Calculated properties

zinc-blende BP in F-43m / vdW-DF3-opt2 (remark: without LO-TO splitting) / ω_max(Γ): 803 cm^-1; vs experimental value: highest zone-centre phonon = 794 cm⁻¹ (zinc blende, 300 K, Raman scattering)
hauerite (MnS2) in Pa-3, cubic / HSEsol (remark: in its own antiferromagnetic order) / magnetic moment: 0.0 μB/atom
CuP2 in P21/c, monoclinic / r2SCAN / lattice constant a: 5.769 Å / b: 4.793 Å / unit-cell edge length c: 7.506 Å / β: 112.53 deg; vs experimental value: a = 5.8, b = 4.806, c = 7.526 Å (X-ray diffraction, on the paper's own axes)
Rh2S3 in Pbcn / HSEsol / calculated energy band gap: 1.1 eV; vs experimental value: band gap = 0.8 eV (orthorhombic, thermal gap)
FeSi-type RuGe / revPBE+D3 / ΔEf: -0.4 eV per atom
α-MnS in Fm-3m / optB86b-vdW (remark: in its own antiferromagnetic order) / magnetic moment: 0.0 μB/atom
InNaSe2 in R-3m, rhombohedral, r²SCAN-relaxed geometry / HSE06 / calculated Eg^dir: 2.11 eV
rocksalt LiF / HSE06+D3 / K0: 84 GPa; vs experimental value: bulk modulus = 67.1 GPa (NaCl structure, 298 K, adiabatic)
V6O13 in C2/m, monoclinic / rVV10 / magnetic moment: 0.2 μB/atom
PdH in Fm-3m / r2SCANh / ΔEf: -0.1 eV per atom
A15 SnNb3 in Pm-3n, cubic / HSE06 / ΔEf: -0.3 eV per atom; vs experimental value: NbSn0.3333 (alloy, Pm-3n): formation enthalpy = -21.59 kJ/mol, or -0.1678 eV/atom (298 K, Knudsen effusion mass spectrometry at high temperature)
Mn2Al3Si3O11(OH)3 in P21/m / vdW-DF-cx / K0: 139 GPa